Relaxed structures from a DFT study of interstitial Mn in AlF3 (R-3c)

They can include metastable forms and reference structures, such as a clean host or a free molecule. Learned potentials proposed many of the starting structures, and made any amorphous part.

A periodic cell (Al16F48Mn, charge +3, atomic moments summing to 3.9 μB), relaxed in r2SCAN with forces of up to 0.52 eV/Å left:
65
Lattice="-4.884 -8.4593 0 -9.768 0 0 -4.884 -2.8198 -8.323" pbc="T T T"
F -8.974 -7.099 -7.353
F -11.435 -5.597 -7.367
F -8.916 -4.22 -7.356
F -14.155 -9.866 -7.284
F -9.381 -9.824 -7.29
F -16.129 -8.176 -7.275
F -13.685 -7.311 -7.297
F -13.597 -3.892 -7.282
F -6.338 -3.211 -7.276
F -11.297 -8.13 -7.207
F -6.838 -5.694 -7.171
F -11.182 -3.071 -7.197
Al -14.649 -8.447 -6.279
Al -9.812 -8.441 -6.238
Al -12.178 -4.229 -6.245
Al -7.359 -4.24 -6.241
F -8.295 -8.775 -5.3
F -13.21 -5.387 -5.316
F -7.84 -2.778 -5.313
F -10.722 -9.669 -5.165
F -15.602 -9.575 -5.243
F -13.204 -8.714 -5.246
F -10.197 -7.061 -5.181
F -15.145 -7.045 -5.249
F -8.3 -5.283 -5.156
F -10.792 -4.553 -5.18
F -5.778 -4.332 -5.081
F -12.798 -2.828 -5.147
Al -16.979 -9.775 -4.188
Al -12.372 -9.814 -4.156
Mn -4.908 -2.889 -4.15
Al -14.571 -5.824 -4.126
Al -9.774 -5.638 -4.104
F -3.936 -1.656 -3.25
F -4.239 -4.399 -3.193
F -6.506 -2.528 -3.211
F -8.884 -1.675 -3.152
F -11.769 -8.486 -3.121
F -6.865 -8.436 -3.136
F -13.634 -6.883 -3.134
F -8.76 -6.743 -3.123
F -11.232 -5.968 -3.118
F -6.291 -5.976 -3.141
F -9.337 -4.203 -3.125
F -11.265 -2.477 -3.12
Al -12.215 -7.053 -2.073
Al -7.329 -7.063 -2.086
Al -9.771 -2.802 -2.089
F -7.827 -5.691 -1.06
F -8.348 -8.181 -1.026
F -13.204 -8.118 -1.016
F -5.917 -7.385 -1.026
F -10.785 -7.297 -1.038
F -12.674 -5.602 -1.024
F -10.704 -3.918 -1.048
F -8.285 -3.134 -1.046
F -10.203 -1.428 -1.017
F -5.858 -3.997 -0.929
F -3.378 -3.067 -0.908
F -5.414 -1.388 -0.917
Al -7.417 -4.334 -0.058
Al -4.891 -2.824 -0.065
Al -14.654 -8.459 -0.028
Al -9.822 -8.331 -0.035
Al -12.076 -4.244 -0.034

A periodic cell (Al16F48Mn, charge +1, atomic moments summing to 3.9 μB), relaxed in r2SCAN:
65
Lattice="-4.884 -8.4593 0 -9.768 0 0 -4.884 -2.8198 -8.323" pbc="T T T"
Al -19.514 -11.271 -8.32
Al -17.09 -7.058 -8.308
Al -12.216 -7.078 -8.304
Al -9.775 -2.819 -8.318
F -14.215 -9.869 -7.294
F -9.318 -9.87 -7.293
F -16.098 -8.141 -7.289
F -11.187 -8.12 -7.286
F -13.668 -7.36 -7.301
F -8.77 -7.371 -7.296
F -11.794 -5.633 -7.329
F -6.908 -5.648 -7.253
F -13.65 -3.91 -7.293
F -8.78 -3.918 -7.289
F -6.3 -3.164 -7.302
F -11.215 -3.14 -7.302
Al -14.66 -8.459 -6.268
Al -9.748 -8.469 -6.266
Al -12.207 -4.22 -6.277
Al -7.332 -4.201 -6.281
F -7.765 -2.699 -5.346
F -15.64 -9.536 -5.207
F -10.758 -9.524 -5.219
F -8.319 -8.78 -5.222
F -13.221 -8.718 -5.216
F -10.199 -7.071 -5.219
F -15.082 -7.041 -5.232
F -13.186 -5.308 -5.22
F -10.778 -4.58 -5.24
F -5.911 -4.57 -5.168
F -12.636 -2.821 -5.221
F -8.341 -5.251 -5.15
Al -17.091 -9.863 -4.2
Al -12.22 -9.796 -4.227
Al -14.579 -5.677 -4.201
Al -9.842 -5.687 -4.199
F -8.743 -1.797 -3.151
F -11.791 -8.45 -3.133
F -6.905 -8.47 -3.131
F -13.632 -6.724 -3.123
F -8.741 -6.659 -3.11
F -6.275 -6.058 -3.135
F -11.229 -5.984 -3.137
F -9.456 -4.231 -3.132
Mn -7.351 -4.229 -3.122
F -4.501 -4.23 -3.129
F -11.23 -2.477 -3.13
F -6.274 -2.402 -3.126
F -3.864 -1.733 -3.139
Al -12.206 -7.055 -2.064
Al -9.844 -2.773 -2.068
Al -4.808 -2.781 -2.06
Al -7.333 -7.125 -2.037
F -10.757 -7.385 -1.058
F -5.905 -3.881 -1.084
F -8.337 -3.211 -1.121
F -8.332 -8.198 -1.042
F -13.201 -8.138 -1.041
F -5.87 -7.397 -1.047
F -12.635 -5.635 -1.045
F -10.78 -3.877 -1.026
F -3.418 -3.146 -1.036
F -10.195 -1.389 -1.046
F -5.313 -1.415 -1.033
F -7.761 -5.756 -0.924

A periodic cell (Al16F48Mn, charge -1, atomic moments summing to 3.8 μB), relaxed in r2SCAN with forces of up to 0.30 eV/Å left:
65
Lattice="-4.884 -8.4593 0 -9.768 0 0 -4.884 -2.8198 -8.323" pbc="T T T"
Al -19.483 -11.268 -8.306
Al -14.656 -11.23 -8.274
Al -17.043 -7.046 -8.276
Al -12.202 -7.044 -8.273
F -11.132 -8.173 -7.33
F -9.777 -5.656 -7.278
F -6.833 -5.582 -7.323
F -11.262 -3.131 -7.312
F -9.269 -9.935 -7.203
F -14.253 -9.821 -7.218
F -16.002 -8.072 -7.23
F -8.575 -7.598 -7.153
F -13.61 -7.439 -7.243
F -12.04 -5.646 -7.184
F -13.699 -3.9 -7.238
F -8.662 -3.626 -7.205
F -6.252 -3.104 -7.233
Al -9.744 -8.559 -6.203
Al -14.622 -8.431 -6.167
Al -12.283 -4.162 -6.223
Al -7.264 -4.184 -6.202
Al -9.587 -5.597 -5.615
F -10.338 -7.163 -5.283
F -10.834 -4.41 -5.263
F -12.675 -2.752 -5.179
F -10.739 -9.571 -5.14
F -15.653 -9.49 -5.141
F -8.349 -8.791 -5.054
F -13.189 -8.725 -5.121
F -15.033 -6.993 -5.15
F -13.154 -5.258 -5.096
F -5.719 -4.478 -5.118
F -7.69 -2.686 -5.137
Al -12.179 -9.802 -4.067
Al -14.538 -5.618 -4.081
Al -2.415 -1.401 -4.08
Mn -7.978 -5.197 -4.038
F -11.708 -8.433 -3.054
F -11.3 -5.882 -3.066
F -11.171 -2.491 -3.094
F -6.288 -2.463 -3.051
F -6.769 -8.512 -2.999
F -8.62 -6.871 -2.981
F -13.662 -6.755 -3.04
F -6.242 -5.986 -3.026
F -4.426 -4.227 -3.005
F -9.203 -4.08 -2.978
F -3.831 -1.753 -3.031
F -8.732 -1.636 -3.023
Al -12.121 -6.964 -2.071
Al -9.747 -2.779 -2.017
Al -4.859 -2.796 -1.987
Al -7.285 -7.134 -1.945
F -13.159 -8.107 -0.997
F -10.717 -7.332 -0.991
F -5.824 -7.336 -0.959
F -7.714 -5.637 -1.004
F -10.747 -3.865 -0.99
F -5.934 -3.864 -1.029
F -3.424 -3.181 -0.99
F -10.206 -1.366 -1.007
F -5.277 -1.35 -1.018
F -8.266 -8.164 -0.921
F -12.632 -5.643 -0.94
F -8.332 -3.098 -0.935

A periodic cell (Al16F48Mn, charge -3, atomic moments summing to 2.1 μB), relaxed in r2SCAN with forces of up to 0.27 eV/Å left:
65
Lattice="-4.884 -8.4593 0 -9.768 0 0 -4.884 -2.8198 -8.323" pbc="T T T"
Al -17.051 -7.062 -8.296
Al -14.612 -2.87 -8.299
Al -14.678 -11.248 -8.25
Al -12.22 -7.077 -8.243
F -6.843 -5.589 -7.444
F -11.157 -8.191 -7.288
F -13.615 -3.948 -7.317
F -11.23 -3.215 -7.271
F -6.288 -3.194 -7.323
F -9.322 -9.981 -7.167
F -14.307 -9.812 -7.189
F -16.036 -8.093 -7.224
F -8.618 -7.652 -7.229
F -13.653 -7.419 -7.235
F -9.748 -5.638 -7.205
F -8.641 -3.608 -7.219
F -12.021 -5.716 -7.135
Al -9.737 -8.549 -6.19
Al -12.281 -4.232 -6.178
Al -14.645 -8.386 -6.129
Al -7.236 -4.188 -6.118
Al -9.444 -5.565 -5.533
F -10.272 -7.145 -5.264
F -15.04 -6.964 -5.177
F -10.861 -4.522 -5.197
F -5.151 -3.497 -5.223
F -12.536 -2.751 -5.201
F -7.721 -2.58 -5.218
F -15.632 -9.465 -5.088
F -10.758 -9.492 -5.108
F -8.331 -8.841 -5.072
F -13.189 -8.679 -5.121
F -13.278 -5.25 -5.121
Al -5.212 -5.126 -4.485
Mn -7.664 -5.402 -4.191
Al -12.198 -9.794 -4.08
Al -12.169 -1.424 -4.063
F -11.15 -2.545 -3.101
F -3.84 -1.808 -3.057
F -8.754 -1.653 -3.052
F -11.714 -8.465 -3.027
F -13.674 -6.812 -3.028
F -8.602 -6.835 -3.019
F -11.25 -5.922 -3.028
F -4.529 -4.264 -2.992
F -9.049 -4.133 -2.986
F -6.338 -2.44 -3.013
F -6.826 -8.561 -2.947
F -6.289 -5.991 -2.763
Al -12.218 -6.964 -2.125
Al -9.698 -2.871 -2.06
Al -4.897 -2.841 -2.004
Al -7.312 -7.121 -1.915
F -13.181 -8.123 -0.959
F -10.791 -7.385 -0.956
F -12.637 -5.653 -0.95
F -10.73 -3.941 -1.035
F -5.953 -3.876 -0.977
F -3.446 -3.221 -1.03
F -10.169 -1.438 -1.041
F -5.263 -1.387 -1.013
F -8.339 -8.152 -0.942
F -5.881 -7.415 -0.895
F -7.801 -5.691 -0.876
F -8.318 -3.114 -0.909

A periodic cell (Al16F48Mn, charge -3, atomic moments summing to 3.7 μB), relaxed in r2SCAN with forces of up to 0.17 eV/Å left:
65
Lattice="-4.884 -8.4593 0 -9.768 0 0 -4.884 -2.8198 -8.323" pbc="T T T"
Al -14.672 -11.24 -8.258
Al -17.055 -7.089 -8.307
Al -12.218 -7.081 -8.259
Al -14.599 -2.858 -8.3
F -6.876 -5.626 -7.405
F -11.133 -8.205 -7.334
F -16.039 -8.137 -7.264
F -13.652 -7.511 -7.305
F -13.644 -3.956 -7.307
F -8.628 -3.649 -7.258
F -11.226 -3.283 -7.305
F -6.259 -3.192 -7.275
F -9.289 -9.973 -7.178
F -8.594 -7.624 -7.165
F -9.826 -5.647 -7.246
F -14.33 -9.86 -7.137
F -12.09 -5.757 -7.088
Al -9.746 -8.576 -6.192
Al -12.322 -4.229 -6.174
Al -7.264 -4.225 -6.187
Al -14.658 -8.375 -6.125
Al -9.541 -5.603 -5.566
F -10.331 -7.173 -5.283
F -15.096 -6.939 -5.268
F -12.431 -2.707 -5.257
F -10.91 -4.554 -5.185
F -7.763 -2.632 -5.178
F -10.81 -9.486 -5.14
F -15.634 -9.428 -5.061
F -13.199 -8.691 -5.121
F -13.319 -5.213 -5.089
F -4.963 -3.26 -5.094
F -8.353 -8.831 -5.047
Al -5.248 -4.893 -4.499
Al -12.211 -9.793 -4.075
Mn -7.739 -5.236 -4.13
Al -12.164 -1.429 -4.061
F -11.136 -2.569 -3.112
F -3.819 -1.837 -3.058
F -11.66 -8.482 -3.024
F -13.619 -6.898 -3.037
F -8.599 -6.877 -3.022
F -11.196 -5.908 -2.987
F -9.035 -4.102 -2.992
F -6.343 -2.429 -3.002
F -8.756 -1.629 -3.023
F -6.822 -8.632 -2.899
F -6.2 -6.169 -2.897
F -4.522 -4.294 -2.918
Al -12.187 -6.981 -2.128
Al -7.277 -7.134 -1.961
Al -9.707 -2.844 -2.045
Al -4.891 -2.828 -2.004
F -7.734 -5.645 -0.981
F -10.741 -3.927 -1.034
F -5.967 -3.828 -0.977
F -3.45 -3.218 -1.004
F -10.194 -1.432 -1.024
F -5.226 -1.357 -1.042
F -13.155 -8.151 -0.942
F -8.316 -8.097 -0.905
F -10.787 -7.371 -0.942
F -5.88 -7.413 -0.873
F -12.659 -5.671 -0.942
F -8.338 -3.099 -0.892

A periodic cell (Al16F48Mn, charge +5), relaxed in r2SCAN with forces of up to 0.30 eV/Å left:
65
Lattice="-4.884 -8.4593 0 -9.768 0 0 -4.884 -2.8198 -8.323" pbc="T T T"
F -8.94 -7.083 -7.372
F -11.438 -5.638 -7.373
F -8.936 -4.198 -7.376
F -14.14 -9.887 -7.295
F -9.349 -9.832 -7.28
F -16.152 -8.197 -7.295
F -13.687 -7.301 -7.301
F -13.612 -3.913 -7.279
F -6.352 -3.181 -7.278
F -11.272 -8.174 -7.178
F -6.832 -5.672 -7.181
F -11.223 -3.074 -7.184
Al -14.659 -8.462 -6.335
Al -9.726 -8.405 -6.304
Al -12.188 -4.298 -6.304
Al -7.401 -4.219 -6.304
F -15.587 -9.607 -5.268
F -8.282 -8.785 -5.257
F -13.196 -8.696 -5.277
F -15.185 -7.076 -5.279
F -13.233 -5.358 -5.251
F -7.795 -2.778 -5.258
F -10.171 -7.107 -5.183
F -8.304 -5.25 -5.182
F -10.842 -4.561 -5.182
F -10.582 -9.903 -5.055
F -5.679 -4.211 -5.05
F -13.056 -2.81 -5.053
Al -12.446 -9.797 -4.185
Al -16.921 -9.706 -4.179
Al -14.602 -5.879 -4.186
Al -9.772 -5.64 -4.126
Mn -4.886 -2.82 -4.054
F -8.724 -6.718 -3.151
F -4.32 -4.194 -3.152
F -6.359 -2.63 -3.153
F -3.986 -1.644 -3.152
F -11.756 -8.551 -3.142
F -6.817 -8.39 -3.13
F -13.626 -6.822 -3.138
F -11.222 -6.008 -3.14
F -6.258 -5.908 -3.141
F -9.362 -4.197 -3.147
F -11.301 -2.467 -3.137
F -8.864 -1.711 -3.13
Al -7.337 -7.05 -2.067
Al -12.212 -7.046 -2.066
Al -9.771 -2.826 -2.065
F -8.376 -8.198 -1.066
F -12.691 -5.575 -1.065
F -10.694 -3.937 -1.052
F -8.258 -3.15 -1.064
F -13.211 -8.123 -1.038
F -5.913 -7.369 -1.023
F -10.796 -7.289 -1.042
F -7.841 -5.701 -1.048
F -10.208 -1.43 -1.027
F -5.843 -4.029 -0.922
F -3.375 -3.046 -0.919
F -5.46 -1.393 -0.923
Al -4.895 -2.821 -0.087
Al -14.656 -8.461 -0.028
Al -9.846 -8.332 -0.042
Al -7.409 -4.36 -0.044
Al -12.067 -4.235 -0.044

A periodic cell (Al16F48Mn, charge +5, atomic moments summing to 3.9 μB), relaxed in r2SCAN with forces of up to 0.14 eV/Å left:
65
Lattice="-4.884 -8.4593 0 -9.768 0 0 -4.884 -2.8198 -8.323" pbc="T T T"
Al -9.78 -11.276 -8.322
F -8.948 -7.092 -7.364
F -11.443 -5.627 -7.366
F -8.923 -4.201 -7.368
F -14.149 -9.882 -7.283
F -9.351 -9.828 -7.292
F -16.139 -8.192 -7.284
F -13.684 -7.312 -7.287
F -13.606 -3.906 -7.296
F -6.355 -3.184 -7.29
F -11.275 -8.174 -7.172
F -6.825 -5.673 -7.173
F -11.217 -3.072 -7.169
Al -14.657 -8.461 -6.293
Al -9.739 -8.419 -6.279
Al -12.196 -4.281 -6.28
Al -7.382 -4.224 -6.279
F -8.272 -8.773 -5.286
F -13.192 -8.709 -5.252
F -15.175 -7.068 -5.253
F -13.233 -5.374 -5.287
F -7.812 -2.779 -5.286
F -15.599 -9.604 -5.245
F -10.187 -7.1 -5.176
F -8.306 -5.268 -5.178
F -10.834 -4.559 -5.171
F -10.608 -9.825 -5.095
F -5.732 -4.271 -5.09
F -12.979 -2.827 -5.092
Al -12.4 -9.822 -4.183
Al -16.959 -9.734 -4.176
Al -14.612 -5.827 -4.183
Al -9.766 -5.645 -4.156
Mn -4.888 -2.817 -4.132
F -4.32 -4.216 -3.205
F -6.38 -2.618 -3.203
F -3.965 -1.631 -3.201
F -11.781 -8.529 -3.121
F -6.847 -8.404 -3.127
F -13.62 -6.783 -3.137
F -8.742 -6.718 -3.141
F -11.207 -5.994 -3.13
F -6.271 -5.936 -3.124
F -9.357 -4.219 -3.136
F -11.27 -2.464 -3.123
F -8.839 -1.733 -3.131
Al -12.214 -7.054 -2.081
Al -7.329 -7.047 -2.081
Al -9.777 -2.822 -2.082
F -8.383 -8.171 -1.06
F -12.66 -5.579 -1.063
F -8.278 -3.166 -1.06
F -13.227 -8.111 -1.037
F -5.918 -7.384 -1.021
F -10.811 -7.303 -1.028
F -7.832 -5.705 -1.04
F -10.694 -3.922 -1.039
F -10.188 -1.421 -1.028
F -5.855 -4.025 -0.915
F -3.367 -3.057 -0.911
F -5.45 -1.384 -0.913
Al -4.892 -2.822 -0.096
Al -9.843 -8.34 -0.016
Al -7.406 -4.358 -0.025
Al -12.07 -4.229 -0.017

A periodic cell (Al16F48Mn, charge -2, atomic moments summing to 3.1 μB), relaxed in r2SCAN with forces of up to 0.37 eV/Å left:
65
Lattice="-4.884 -8.4593 0 -9.768 0 0 -4.884 -2.8198 -8.323" pbc="T T T"
Al -12.211 -7.069 -8.253
Al -17.032 -7.04 -8.281
Al -9.787 -2.798 -8.225
F -6.315 -3.129 -7.367
F -11.134 -8.18 -7.302
F -16.001 -8.101 -7.26
F -9.746 -5.679 -7.257
F -6.799 -5.599 -7.34
F -13.617 -3.911 -7.35
F -9.298 -9.966 -7.18
F -14.26 -9.814 -7.219
F -8.555 -7.628 -7.16
F -13.626 -7.415 -7.22
F -12.015 -5.676 -7.175
F -11.251 -3.155 -7.249
F -8.674 -3.632 -7.126
Al -9.73 -8.552 -6.193
Al -14.636 -8.429 -6.163
Al -12.306 -4.209 -6.193
Al -7.087 -4.175 -6.087
Al -9.511 -5.551 -5.599
F -5.35 -3.93 -5.372
F -10.278 -7.143 -5.275
F -15.068 -7.018 -5.172
F -10.848 -4.465 -5.231
F -12.657 -2.775 -5.168
F -15.659 -9.507 -5.141
F -10.737 -9.531 -5.115
F -8.332 -8.817 -5.054
F -13.198 -8.719 -5.134
F -13.223 -5.29 -5.124
F -7.676 -2.646 -5.148
Al -5.044 -5.441 -4.231
Al -12.188 -9.785 -4.072
Mn -7.798 -5.331 -4.071
Al -12.179 -1.427 -4.068
F -11.763 -8.391 -3.079
F -13.711 -6.633 -3.106
F -11.15 -2.541 -3.117
F -6.796 -8.556 -2.963
F -8.64 -6.897 -2.956
F -11.263 -5.867 -3.036
F -4.508 -4.191 -3.021
F -9.08 -4.105 -3.014
F -6.313 -2.399 -3.005
F -3.83 -1.761 -3.015
F -8.749 -1.64 -3.047
F -6.278 -6.034 -2.81
Al -12.206 -6.917 -2.123
Al -9.713 -2.835 -2.054
Al -4.882 -2.803 -1.976
Al -7.327 -7.165 -1.894
F -13.219 -8.063 -1.044
F -10.788 -7.389 -0.969
F -12.651 -5.621 -0.95
F -10.732 -3.903 -1.025
F -5.947 -3.884 -1.009
F -3.426 -3.188 -0.999
F -10.182 -1.407 -1.047
F -5.287 -1.382 -0.975
F -8.308 -8.21 -0.899
F -5.865 -7.368 -0.916
F -7.784 -5.687 -0.907
F -8.325 -3.124 -0.931
Al -9.729 -0.015 -0.001

A periodic cell (Al16F48Mn, charge -2, atomic moments summing to 4.2 μB), relaxed in r2SCAN with forces of up to 0.18 eV/Å left:
65
Lattice="-4.884 -8.4593 0 -9.768 0 0 -4.884 -2.8198 -8.323" pbc="T T T"
Al -14.603 -11.208 -8.306
Al -12.185 -7.026 -8.32
Al -4.913 -2.797 -8.209
F -6.925 -5.711 -7.364
F -14.207 -9.768 -7.28
F -16.013 -8.152 -7.285
F -11.141 -8.093 -7.289
F -8.583 -7.628 -7.258
F -13.618 -7.372 -7.279
F -11.944 -5.626 -7.267
F -9.638 -5.615 -7.308
F -8.61 -3.548 -7.269
F -11.144 -3.14 -7.256
F -9.248 -9.867 -7.211
F -13.587 -3.853 -7.224
F -6.251 -3.005 -7.228
Al -8.303 -5.048 -6.429
Al -9.751 -8.481 -6.205
Al -14.602 -8.412 -6.209
Al -12.165 -4.215 -6.214
F -15.617 -9.485 -5.164
F -10.773 -9.515 -5.173
F -10.23 -7.12 -5.155
F -15.032 -6.991 -5.215
F -12.574 -2.788 -5.168
F -8.325 -8.792 -5.118
F -13.178 -8.631 -5.128
F -13.071 -5.336 -5.126
F -10.794 -4.549 -5.146
F -7.935 -2.588 -5.051
F -5.58 -4.454 -5.049
Mn -7.526 -4.489 -4.27
Al -17.059 -9.84 -4.124
Al -12.206 -9.783 -4.104
Al -9.671 -5.691 -4.112
Al -14.501 -5.625 -4.124
F -6.838 -8.452 -3.087
F -13.564 -6.789 -3.125
F -6.128 -6.104 -3.065
F -11.184 -6.017 -3.105
F -6.226 -2.383 -3.093
F -3.826 -1.74 -3.082
F -11.683 -8.452 -3.047
F -8.849 -6.945 -2.975
F -4.315 -4.266 -2.987
F -9.611 -4.151 -2.982
F -11.206 -2.394 -3.037
F -8.757 -1.577 -2.976
Al -12.171 -7.073 -2.047
Al -7.299 -7.041 -2.049
Al -4.832 -2.806 -2.033
Al -9.763 -2.731 -1.998
F -12.614 -5.651 -1.078
F -3.374 -3.186 -1.06
F -5.242 -1.337 -1.051
F -13.193 -8.112 -0.983
F -8.272 -8.112 -1.012
F -10.755 -7.335 -0.98
F -5.833 -7.347 -1.024
F -7.727 -5.649 -0.981
F -10.724 -3.88 -0.963
F -5.877 -3.862 -1.032
F -8.322 -3.108 -1.001
F -10.206 -1.381 -0.947
Al -12.153 -4.303 -0.028

A periodic cell (Al16F48Mn, atomic moments summing to 3.1 μB), relaxed in r2SCAN with forces of up to 0.15 eV/Å left:
65
Lattice="-4.884 -8.4593 0 -9.768 0 0 -4.884 -2.8198 -8.323" pbc="T T T"
Al -12.217 -7.022 -8.285
Al -9.773 -2.82 -8.298
F -6.833 -5.585 -7.376
F -14.213 -9.84 -7.285
F -9.324 -9.816 -7.346
F -16.062 -8.08 -7.295
F -11.191 -8.115 -7.314
F -8.742 -7.358 -7.3
F -11.738 -5.588 -7.34
F -8.758 -3.88 -7.271
F -13.595 -3.809 -7.292
F -6.301 -3.09 -7.254
F -13.634 -7.3 -7.216
F -11.165 -3.112 -7.236
Al -9.766 -8.463 -6.288
Al -7.297 -4.22 -6.303
Al -14.644 -8.436 -6.245
Al -12.134 -4.208 -6.239
F -8.287 -5.408 -5.395
F -8.329 -8.81 -5.274
F -10.276 -7.085 -5.3
F -13.153 -5.31 -5.283
F -10.768 -9.553 -5.232
F -15.66 -9.514 -5.224
F -13.204 -8.794 -5.217
F -15.05 -7.03 -5.194
F -10.722 -4.652 -5.197
F -5.87 -4.568 -5.212
F -12.585 -2.833 -5.164
F -7.745 -2.848 -5.167
Al -12.2 -9.834 -4.169
Al -7.338 -9.826 -4.182
Al -14.505 -5.613 -4.219
Al -9.711 -5.883 -4.134
F -6.887 -8.395 -3.193
F -13.514 -6.687 -3.197
F -4.364 -4.157 -3.188
F -9.428 -3.951 -3.188
F -11.735 -8.447 -3.127
F -9.168 -7.414 -3.131
F -11.157 -5.93 -3.07
F -6.038 -5.913 -3.08
Mn -7.675 -4.83 -3.144
F -6.322 -2.49 -3.132
F -11.245 -2.355 -3.064
F -3.887 -1.696 -3.127
F -8.745 -1.626 -3.075
Al -7.567 -7.117 -2.13
Al -12.168 -7.037 -2.078
Al -4.862 -2.795 -2.092
Al -9.818 -2.68 -2.045
F -13.249 -8.084 -1.089
F -5.993 -7.386 -1.068
F -10.779 -3.862 -1.077
F -5.923 -3.908 -1.1
F -8.349 -3.144 -1.053
F -8.329 -8.215 -0.97
F -10.791 -7.386 -0.987
F -12.627 -5.624 -1.045
F -3.459 -3.142 -1.045
F -10.228 -1.362 -0.974
F -5.334 -1.419 -1.023
F -7.862 -5.66 -0.865
Al -4.903 -8.384 -0.023
Al -12.196 -4.211 -0.02

A periodic cell (Al16F48Mn, atomic moments summing to 4.7 μB), relaxed in r2SCAN with forces of up to 0.14 eV/Å left:
65
Lattice="-4.884 -8.4593 0 -9.768 0 0 -4.884 -2.8198 -8.323" pbc="T T T"
Al -14.634 -11.265 -8.316
Al -12.226 -7.039 -8.282
F -11.785 -5.583 -7.379
F -14.198 -9.843 -7.277
F -9.35 -9.802 -7.34
F -16.082 -8.115 -7.296
F -11.199 -8.083 -7.281
F -8.758 -7.348 -7.317
F -6.834 -5.622 -7.337
F -8.726 -3.87 -7.305
F -13.582 -3.785 -7.291
F -13.659 -7.313 -7.245
F -11.142 -3.128 -7.248
F -6.271 -3.131 -7.209
Al -14.658 -8.446 -6.251
Al -9.765 -8.436 -6.271
Al -7.309 -4.24 -6.304
Al -12.139 -4.21 -6.241
F -8.352 -5.349 -5.373
F -8.316 -8.807 -5.297
F -10.224 -7.062 -5.26
F -13.215 -5.287 -5.299
F -15.645 -9.532 -5.215
F -10.771 -9.539 -5.222
F -13.205 -8.775 -5.222
F -15.067 -7.043 -5.202
F -10.768 -4.692 -5.224
F -12.58 -2.826 -5.165
F -5.937 -4.6 -5.12
F -7.734 -2.855 -5.136
Al -12.205 -9.798 -4.176
Al -7.346 -9.813 -4.192
Al -14.514 -5.663 -4.186
Al -9.63 -5.852 -4.043
F -9.574 -3.951 -3.299
F -6.905 -8.379 -3.218
F -13.455 -6.719 -3.241
F -4.389 -4.177 -3.168
F -3.915 -1.698 -3.161
F -11.723 -8.471 -3.097
F -9.189 -7.453 -3.132
F -11.138 -5.944 -3.056
Mn -7.493 -4.515 -3.135
F -6.327 -2.497 -3.132
F -8.747 -1.657 -3.09
F -5.964 -6.036 -2.964
F -11.303 -2.316 -3.018
Al -7.581 -7.034 -2.221
Al -12.154 -7.038 -2.071
Al -4.828 -2.781 -2.086
Al -9.859 -2.712 -2.075
F -13.247 -8.076 -1.09
F -12.646 -5.621 -1.057
F -10.784 -3.885 -1.071
F -5.933 -3.9 -1.129
F -8.345 -3.216 -1.142
F -8.332 -8.161 -1.009
F -10.794 -7.373 -0.969
F -6.006 -7.448 -1.042
F -3.44 -3.132 -1.042
F -10.18 -1.407 -0.952
F -5.319 -1.413 -1.035
F -7.778 -5.686 -0.881
Al -4.903 -8.389 -0.021
Al -12.2 -4.228 -0.016

A periodic cell (Al16F48Mn, charge +4, atomic moments summing to 2.9 μB), relaxed in r2SCAN:
65
Lattice="-4.884 -8.4593 0 -9.768 0 0 -4.884 -2.8198 -8.323" pbc="T T T"
F -8.95 -7.088 -7.362
F -11.438 -5.628 -7.367
F -8.929 -4.205 -7.366
F -14.153 -9.882 -7.281
F -9.361 -9.831 -7.288
F -16.139 -8.189 -7.282
F -13.685 -7.314 -7.288
F -13.608 -3.905 -7.287
F -6.353 -3.192 -7.29
F -11.279 -8.165 -7.175
F -6.833 -5.681 -7.177
F -11.214 -3.073 -7.182
Al -14.657 -8.461 -6.298
Al -9.741 -8.417 -6.282
Al -12.192 -4.28 -6.282
Al -7.385 -4.225 -6.282
F -8.271 -8.782 -5.285
F -13.194 -8.712 -5.255
F -15.17 -7.068 -5.258
F -13.235 -5.372 -5.277
F -7.804 -2.771 -5.283
F -15.6 -9.601 -5.247
F -10.178 -7.097 -5.179
F -8.307 -5.261 -5.177
F -10.831 -4.559 -5.179
F -10.608 -9.825 -5.095
F -5.73 -4.27 -5.091
F -12.978 -2.827 -5.092
Al -12.406 -9.813 -4.165
Al -16.952 -9.733 -4.163
Al -14.611 -5.837 -4.167
Al -9.772 -5.64 -4.112
Mn -4.888 -2.819 -4.14
F -4.32 -4.214 -3.201
F -6.378 -2.621 -3.2
F -3.968 -1.63 -3.2
F -11.764 -8.526 -3.135
F -6.837 -8.406 -3.126
F -13.633 -6.799 -3.13
F -8.742 -6.732 -3.137
F -11.226 -5.989 -3.13
F -6.281 -5.927 -3.14
F -9.345 -4.204 -3.136
F -11.275 -2.474 -3.133
F -8.843 -1.716 -3.124
Al -7.337 -7.052 -2.073
Al -12.213 -7.046 -2.072
Al -9.77 -2.826 -2.073
F -8.368 -8.187 -1.042
F -13.208 -8.12 -1.039
F -5.914 -7.37 -1.03
F -10.794 -7.289 -1.037
F -7.84 -5.701 -1.042
F -12.683 -5.583 -1.046
F -10.693 -3.937 -1.045
F -8.269 -3.151 -1.047
F -10.205 -1.434 -1.03
F -5.849 -4.022 -0.914
F -3.373 -3.054 -0.912
F -5.447 -1.391 -0.914
Al -4.892 -2.822 -0.081
Al -14.658 -8.462 -0.045
Al -9.84 -8.33 -0.04
Al -7.414 -4.356 -0.042
Al -12.068 -4.24 -0.04
